Calculated properties

LDA gives orthorhombic GeS₂ (#72) a formation energy of -0.4 eV/atom. In the lab, GeS2 (phase not stated) shows a formation enthalpy of -125.4 kJ/mol (298 K).

HSEsol gives an ultrathin sheet of ZrSSe (180°-twisted bilayer, S-on-Se stacking) (remark: doubtful) an EA of 5.3 eV.

PET-OMAD-S (machine-learned potential) predicts that monoclinic TaNbPSbS₂ (#8) (1:1 superlattice) has a Voigt–Reuss–Hill shear modulus of 52.26 GPa, a VRH Young's modulus of 131.4 GPa, a maximum phonon frequency at Γ (simulation cell) of 405.0 cm^-1, a Voigt-Reuss-Hill Poisson ratio ν_VRH of 0.257, a vL (polycrystal) of 4.683 km/s and a shear sound speed (polycrystalline) of 2.678 km/s.

SevenNet-l3i5+D3(BJ) (machine-learned potential) predicts that HfZrTiSnO8 (C222) (2 + 2 superlattice) has a bulk modulus K of 175 GPa.

PET-OMat-S (machine-learned potential) gives tetragonal VCoCuAl (#99) a formation energy of -0.2 eV/atom.

r²SCAN gives orthorhombic Ti₂MoWCN (#44) (1:1 superlattice) a formation energy of -0.7 eV/atom.

r²SCAN gives monoclinic CsLaHfZrO₆ (#8) (1:1 superlattice) a hole effective mass (harmonic mean over directions) of 1.434 m0.

r²SCAN+rVV10 predicts that fcc Ag has an average volume per atom of 17 Å³ per atom. Experimentally, it has a volume of 17.05 Å³/atom (293 K, diffraction).

r²SCAN predicts that SnPtSSeTe2 (P3m1) (1 + 1 superlattice) (remark: doubtful: it includes the strain energy of another functional's geometry) has a formation energy of -0.3 eV/atom.

HSE06 gives an ultrathin sheet of BiSbSTe₂ (remark: doubtful) an EA of 4.1 eV.

LDA predicts that an ultrathin sheet of Cr₂Se₂Te (remark: doubtful) has a work function of 5.3 eV.

LDA gives CoNiGeSi (Pm) (2 + 2 superlattice) a DOS near EF (about ±0.4 eV) of 0.460 states/eV per atom.

HSE06@PBE gives an ultrathin sheet of InTe (two monolayers in the same orientation, tellurium above tellurium) a theoretical electronic band gap of 1.8 eV.

PBE gives orthorhombic TiSnO₄ (#65) (1:1 superlattice) a mass density of 5.503 g/cm^3, an average nearest-neighbor distance of 2.001 angstrom, a unit-cell parameter a of 6.695 angstrom, a cell parameter along the b axis of 6.719 angstrom, a unit-cell edge length c of 3.093 angstrom and a mean bond length at the Sn site for 6-fold coordination of 2.075 angstrom.

LAK gives TaWMo4 (Cmmm) (1 + 1 superlattice) a DOS near EF (about ±0.4 eV) of 0.471 states/eV per atom.

LDA predicts that rhombohedral Zr₃CN (#155) has a DOS near EF (about ±0.4 eV) of 0.616 states/eV per atom.